DFT results

wurtzite gallium arsenide by GGA-PBEsol → V/N 23 Å3/atom; vs measured: GaAs (F-43m): volume 22.59 Å³/atom (diffraction)
ThSi2-type yttrium disilicide (I41/amd, no. 141) by r²SCAN → V/N 19 Å3/atom; vs measured: YSi2 (P6/mmm): volume 17.71 Å³/atom (diffraction)